DFT results

Calculations on Pb3SnSe2Te2 in R3m with r2SCAN yield an electron effective mass m* of 0.14 m0. Calculations on Mg$_4$Na$_2$KCsAs$_4$ in I4mm with HSE06 yield an electron effective mass m* of 0.16 m0. Calculations on ZnHg$_2$Mg$_2$Te$_5$ in I$\bar{4}$m2 (-1% (001) biaxial strain) with r2SCAN yield an electron effective mass m* of 0.10 m0. Calculations on ScO2 in C2/m (+2.4% biaxial strain in the (001) plane, other dimensions held) with r2SCAN+D3(BJ) yield an electron effective mass m* of 1.63 m0. Experimentally, ZnSe (F-43m) has an electron mass of 0.13 m_e. With r2SCAN, we obtain for ZnSe in P42/mnm an electron effective mass m* of 0.14 m0. With PBEsol, we obtain for Cd$_5$Mg$_2$Te$_7$ in R3m (+0.75% (0001) biaxial strain) an electron effective mass m* of 0.08 m0. With r2SCAN, we obtain for Li2MoS4 in Fd-3m an electron effective mass m* of 0.72 m0. Calculations on VMgO$_3$ in Cmcm (-2% (010) biaxial strain) with r2SCAN yield an electron effective mass m* of 2.33 m0.